First-principles data

Crystal & Space group & System & experiment & Functional & Remark & Maximum zone-center phonon frequency (no LO-TO splitting) [cm⁻¹] \\
\hline
Mg2LaHgP3 & P63/mmc & - & - & DFT-r2SCAN & doubtful: the smearing may have much effect on the result; without LO-TO splitting & 378 \\
Ga$_{4}$Al$_{3}$P$_{3}$Sb$_{4}$ & R3m & +4.5% shear strain between [0001] and [1-100] & - & SevenNet-l3i5 (machine-learned potential) & without LO-TO splitting & 390 \\
HgZn$_{3}$O$_{4}$ & P-4m2 & - & - & BLYP & without LO-TO splitting & 475 \\
VCo$_{3}$Al$_{2}$ & P4/mmm & on the lattice of VCo3Ga2 & - & DFT-r2SCAN & without LO-TO splitting & 375 \\
La$_{2}$Mn$_{2}$O$_{3}$Te$_{2}$ & I4/mmm & -0.8% biaxial strain in the (100) plane & - & DFT-r2SCAN & without LO-TO splitting & 436 \\
AgSnSb & F-43m & +1.5% uniaxial strain along [001] & - & PET-OMat-S+D3(BJ) (machine-learned potential) & without LO-TO splitting & 116 \\
Rb2Au2HfS4 & C222 & on the lattice of Rb2Ag2HfS4 & - & PET-OMat-S (machine-learned potential) & without LO-TO splitting & 353 \\
IrGe & P2$_{1}$3 & - & - & optB88-vdW & without LO-TO splitting & 210 \\
B3 ZnO & - & - & ZnO (P63mc): highest zone-centre phonon = 551.7 cm⁻¹ (single crystal, 10 K, inelastic neutron scattering) & DFT-PBEsol & without LO-TO splitting & 386 \\
Ni$_{4}$SnSiO$_{8}$ & F-43m & at 4 GPa & - & rigid-ion Morse (force field) & without LO-TO splitting & 947 \\
Sr$_{4}$PtAu & P4/mmm & - & - & DFT-r2SCAN & without LO-TO splitting & 140 \\
Cu$_{2}$InAlSe$_{4}$ & I-42m & - & - & PET-OMat-S (machine-learned potential) & without LO-TO splitting & 351 \\
D022 VAl$_{3}$ & - & +2.25% shear strain between [100] and [001] & - & DFT-PBEsol & without LO-TO splitting & 392 \\
Au2CdSiS3Te & Cm & - & - & DFT-HSE06 & without LO-TO splitting & 493 \\
Heusler MnFe$_{2}$Si & - & +1.6% biaxial strain in the (110) plane, other dimensions held & - & DFT-PBEsol & without LO-TO splitting & 341 \\
Rb$_{2}$K$_{2}$CdP$_{2}$ & R-3m & - & - & DFT-r2SCAN & without LO-TO splitting & 341 \\
In$_{2}$Te$_{5}$ & I4/m & - & - & DFT (LDA) & without LO-TO splitting & 193 \\
CsGeSbI$_{6}$ & P312 & at 2 GPa & - & DFT-r2SCAN & without LO-TO splitting & 168 \\
N$_{2}$SeS$_{2}$O$_{2}$ & C2/c & at 2 GPa & - & r²SCAN+D3(BJ) & without LO-TO splitting & 1211 \\
NaCu$_{2}$VSe$_{4}$ & P-42m & - & - & PET-OMAD-S (machine-learned potential) & without LO-TO splitting & 354 \\
CaCoGeSi$_{2}$ & I4mm & - & - & PET-OMat-S (machine-learned potential) & without LO-TO splitting & 373 \\
SrCo$_{2}$As$_{2}$ & I4/mmm & - & - & DFT-PBEsol & without LO-TO splitting & 287 \\
Ti3RhZn2 & P4mm & - & - & PET-OMat-S (machine-learned potential) & without LO-TO splitting & 276 \\
LaTi$_{2}$PdAu & I4mm & - & - & DFT-r2SCAN & without LO-TO splitting & 244 \\
kesterite-type Ag2ZnGeS4 & - & on the lattice of Ag2ZnSiS4 & - & DFT-PBEsol & without LO-TO splitting & 382 \\
Cs$_{2}$AgAs & Cmcm & +4.5% biaxial strain in the (001) plane & - & r²SCAN+D4 & without LO-TO splitting & 209 \\
Cs$_{2}$NaTlF$_{6}$ & Fm-3m & - & - & SevenNet-0 (machine-learned potential) & without LO-TO splitting & 421 \\
KLi$_{2}$BiS$_{4}$ & I-42m & - & - & DFT-r2SCAN & without LO-TO splitting & 335 \\
Pd$_{2}$CuSn & I4/mmm & -1.5% biaxial strain in the (010) plane & - & DFT-HSE06 & without LO-TO splitting & 190 \\
Hf$_{2}$CrN$_{3}$ & Immm & - & - & PET-OMat-S (machine-learned potential) & without LO-TO splitting & 577 \\
Ti$_{2}$CdCl$_{4}$ & C2/m & at 2 GPa & - & DFT (LDA) & without LO-TO splitting & 419 \\
Ti$_{10}$PbSi & C2/m & - & - & DFT-r2SCAN & without LO-TO splitting & 291 \\